orthorhombic CrPt5 (space group Cmmm, orthorhombic) by r²SCAN → density 18.98 g/cm³, energy above competing phases -5 meV/atom, cohesive energy 5.53 eV/atom, states at Fermi level 1.21 per eV per atom
orthorhombic BiInS3 (space group Pnma, orthorhombic), temperature: 600, bands: hse06, carriers: holes, doping: 19 by strained cells' levels (r²SCAN, without spin-orbit coupling) → holes' deformation potential 1.1 eV
ZrSn2O6 (space group P42/mnm) by PBE0 → band gap by PBE0 4.99 eV
CaLaFeTaO6 (space group Pc) by r²SCAN → shear modulus 55 GPa, Young's modulus 149 GPa
YAlTeO6 (space group P-31c) by G0W0 with spin-orbit coupling → calculated band gap 6.60 eV
tetragonal KAgO (space group I4/mmm, tetragonal), (110) slab by r²SCAN → ionization potential 3.51 eV
AgZn2GaSe4 (space group I-42m) by Boltzmann equation in r²SCAN → share of the lattice thermal conductivity that is tunnelling between modes at 300 K by the Boltzmann equation in r2SCAN 3.87 %, ratio of the lattice thermal conductivity in r2SCAN at 300 K in the best direction to that in the worst 1.06, lattice thermal conductivity in r2SCAN at 300 K in the worst direction 3.01 W/(m K), mean width of the phonons, as a share of their frequency, in r2SCAN at 300 K 2.1 %, mean lattice thermal conductivity at 300 K by the Boltzmann equation in r2SCAN 3.14 W/(m K)
tetragonal Tl2SnTe5 (space group I4/mcm, tetragonal) by r²SCAN+rVV10 → density 7.25 g/cm³, energy above competing phases -1 meV/atom, cohesive energy 2.82 eV/atom, states at Fermi level 0.02 per eV per atom [measured: density 7.54 g/cm³ (tetragonal, directly measured density)]
orthorhombic CuMg14ZnO16 (space group Pmmm, orthorhombic) by r²SCAN+U → density 4.03 g/cm³, energy above competing phases 16 meV/atom
hexagonal Ta5Ga3B (space group P6_3/mcm, hexagonal) by r²SCAN → shear modulus 141 GPa, Young's modulus 345 GPa
hexagonal InTaS2 (space group P-6m2, hexagonal) by r²SCAN → shear modulus 32 GPa, Young's modulus 81 GPa
orthorhombic CaPdCd2 (space group Pnma, orthorhombic) by r²SCAN → density 6.90 g/cm³, energy above competing phases -15 meV/atom, cohesive energy 2.61 eV/atom, states at Fermi level 0.48 per eV per atom
orthorhombic HfZr5N3 (space group Cmmm, orthorhombic) by r²SCAN+rVV10 → ratio of the second-greatest to the greatest of the three principal plasma energies 0.59, share of sunlight that a flat surface absorbs 49 %, transmittance of daylight through a film 10 nm thick 33 %, plasmonic quality −ε1/ε2 at 633 nm 0.00, reflectance at 633 nm 44 %, contrast of the reflectance between polarisations at 633 nm 10 points
monoclinic Cu2GeTeS2 (space group Cc, monoclinic) by r²SCAN → volume 20.9 Å³/atom
Zr3GeN2 (space group P63/mmc) by r²SCAN, from the Fermi surface → mean plasma frequency 4.12 eV
rhombohedral SrBi2Te4 (space group R-3m, rhombohedral), temperature: 600, bands: hse06, doping: 19 by Boltzmann transport at a constant relaxation time (r²SCAN's bands fitted to HSE06's, with spin-orbit coupling) → Seebeck coefficient with 10¹⁹ electrons per cm³ at 600 K from the bands alone -218 μV/K, conductivity mass with 10¹⁹ electrons per cm³ at 600 K 0.31 mₑ, complexity factor with 10¹⁹ electrons per cm³ at 600 K 0.8, peak power factor with electrons at 600 K for 10 fs 5.3 μW/(cm K²), peak power factor with electrons at 600 K for 10 fs along the best axis 7.9 μW/(cm K²), ratio of the best axis's peak power factor with electrons at 600 K to the worst axis's at that doping 74.4
tetragonal Zr4TaN4 (space group I4/m, tetragonal) by r²SCAN+rVV10 → width of the hyperbolic range of photon energy 0.00 eV, chroma C* 5, lightness L* 84, redness a* -1, yellowness b* 5, least plasma energy over polarisations 2.86 eV
orthorhombic Pd5Ga3 (space group Pbam, orthorhombic) by r²SCAN → volume 14.6 Å³/atom [measured: volume 14.35 Å³/atom (diffraction)]
monoclinic SrFeSbO5 (space group C2/c, monoclinic) by HSE06 → calculated least direct gap 3.98 eV, calculated band gap with spin-orbit coupling 3.98 eV
ilmenite AgSbO3 (space group R-3) by r²SCAN → magnetic moment 0.00 μB/atom
orthorhombic BaGa2O3S (space group Imm2, orthorhombic), (110) slab by r²SCAN → surface energy 0.97 J/m2
TaVO5 (space group Pnma) by HSE06 → calculated least direct gap 3.57 eV
orthorhombic Ti3GeO8 (space group Immm, orthorhombic) by HSE06 → calculated least direct gap 3.08 eV, calculated band gap with spin-orbit coupling 3.08 eV
tetragonal ordered ZnSe0.5S0.5 (space group P-4m2, tetragonal) by r²SCANh → calculated band gap 2.79 eV